Task: estimate the DFT (r2SCAN) result for Sc3Au4C (space group Immm).
Answer: volume per atom 18 Å^3/atom

Task: estimate the DFT (r2SCAN) result for tetragonal SrAu<sub>2</sub>Si<sub>2</sub> (space group I4/mmm).
Answer: volume per atom 20 Å^3/atom
When it is measured, the volume is 19.36 Å³/atom (diffraction).

Q: What does r2SCAN+U give for monoclinic Li<sub>4</sub>CoSnO<sub>6</sub> (space group C2)?
A: The volume per atom is 9 Å^3/atom.

Q: What does DFT (r2SCAN) give for rhombohedral K<sub>2</sub>Ni<sub>3</sub>Te<sub>4</sub> (space group R-3m)?
A: The volume per atom is 30 Å^3/atom.

Q: What does DFT (r2SCAN) give for cubic GdNiAs (space group F-43m)?
A: The volume per atom is 19 Å^3/atom.

Task: estimate the r2SCAN+rVV10 result for orthorhombic CsMn<sub>2</sub>AsS (space group Cmmm).
Answer: volume per atom 25 Å^3/atom

Task: estimate the r2SCANh result for AgCoSeCl (space group I212121).
Answer: volume per atom 25 Å^3/atom

Task: estimate the DFT (r2SCAN) result for orthorhombic Pt<sub>7</sub>ZnSi (space group Amm2).
Answer: volume per atom 15 Å^3/atom

Q: What does DFT (r2SCAN) give for monoclinic KCuCr<sub>2</sub>S<sub>4</sub> (space group C2)?
A: The volume per atom is 18 Å^3/atom.

Q: What does DFT (r2SCAN) give for tetragonal NaLaAu<sub>4</sub>O<sub>8</sub> (space group I-4)?
A: The volume per atom is 14 Å^3/atom.

Task: estimate the hybrid DFT (HSE06) result for tetragonal NaLi<sub>2</sub>NbO<sub>4</sub> (space group I-42m).
Answer: volume per atom 12 Å^3/atom

Task: estimate the DFT (PBE) result for LuOBr (space group R-3m).
Answer: volume per atom 22 Å^3/atom
Experimentally, LuOBr (P4/nmm) has a volume of 19.73 Å³/atom (293 K, diffraction).

Q: What does DFT (r2SCAN) give for monoclinic LiRh<sub>2</sub>AsO<sub>6</sub> (space group C2/m)?
A: The volume per atom is 11 Å^3/atom.

Q: What does r2SCAN+U give for rhombohedral FeSn(BO<sub>3</sub>)<sub>2</sub> (space group R-3)?
A: The volume per atom is 10 Å^3/atom.

Task: estimate the hybrid DFT (HSE06) result for tetragonal Ag<sub>2</sub>BaSnS<sub>4</sub> (space group I-42m).
Answer: volume per atom 25 Å^3/atom
Experiment gives Ag2BaSnS4 (I222) a volume of 24.78 Å³/atom (diffraction).

Task: estimate the DFT (r2SCAN) result for orthorhombic Mo<sub>2</sub>PdB<sub>3</sub> (space group Cmcm).
Answer: volume per atom 10 Å^3/atom